Formula, Space group, Case, Method, Remark, Result, measured
tetragonal ordered Hf₀.₂₅Zr₀.₇₅O₂, P4̄2m, -, PBE, -, calculated smallest direct gap 4.214 eV, -
monoclinic Mg₃BeO₄, Cm, -, PBE, -, volume 11 Å³ per atom, -
delafossite CoPtO₂, -, -, PET-OMat-S (machine-learned potential), -, volume 10 Å³ per atom, -
monoclinic Pt₅Co₂Mn₃, P2/m, -, PBE, -, lattice constant a 4.612 Å; lattice constant b 2.796 Å; lattice constant c 11.11 Å; density 14.63 g/cm³; mean distance to the nearest neighbour 2.670 Å; β of the conventional cell 94.68 °, -
NaH2AlCO5, Imma, +2% uniaxial strain along [001], PBEsol, -, lattice constant a 5.584 Å; lattice constant b 6.652 Å; lattice constant c 10.47 Å; density 2.458 g/cm³; mean distance to the nearest neighbour 1.345 Å; shortest distance from Na to its first shell of neighbours 2.401 Å, "NaH2AlCO5 (Imma): a = 5.585, b = 6.759, c = 10.425 Å (diffraction, on the paper's own axes); unstrained NaH2AlCO5 (dawsonite, Imma): density = 2.4 g/cm³"
rhombohedral ScLuYLaO₆, R3, -, PBEsol, -, calculated smallest direct gap 3.906 eV, -
tetragonal HgKH₂S₂, P4̄m2, at 8 GPa, PBEsol, -, volume 15 Å³ per atom, -
B2 LuMg, Pm-3m, -, PBE, -, density of states within about 0.2 eV of the Fermi level 1.099 states/eV per atom; mean Fermi velocity 3.984 10⁵ m/s; shear modulus (Hill average) 25.61 GPa; Young's modulus (Hill average) 64.61 GPa; elastic constant C11 57.89 GPa; elastic constant C12 38.77 GPa, -
β-stannous fluoride, P2₁2₁2₁, -, LDA, -, calculated band gap 3.3 eV, -
trigonal Ga₂AgLiSi₂, P3̄m1, at 6 GPa, PBEsol, -, density of states within about 0.2 eV of the Fermi level 0.236 states/eV per atom, -
cubic technetium trioxide, Pm3̄m, -, PBE, -, calculated band gap 0.0 eV, -
Na4CuPdF8, P-1, +0.8% biaxial strain in the (100) plane, r²SCAN, -, net magnetic moment 0.1 μB per atom, -
monoclinic PdPt₂IrSi₄, Pm, -, r²SCAN, -, volume 15 Å³ per atom, -
cubic Zr₄CN₃, Pm3̄m, -1.2% biaxial strain in the (001) plane, PBEsol, -, density 7.378 g/cm³; mean distance to the nearest neighbour 2.263 Å; shortest distance from C to its first shell of neighbours 2.263 Å; longest distance from C to its first shell of neighbours 2.301 Å; strain normal to the (001) plane 0.446 %, -
anatase hafnia, I4₁/amd, -, PBE, doubtful, hole mass (harmonic mean over directions) 1.121 m_e, -
monoclinic Nb₂SrC₂, P2/m, -2% biaxial strain in the (001) plane, r²SCAN, -, lattice constant a 4.933 Å; lattice constant b 3.204 Å; lattice constant c 5.837 Å; density 5.767 g/cm³; mean distance to the nearest neighbour 2.223 Å; shortest distance from Sr to its first shell of neighbours 2.919 Å, -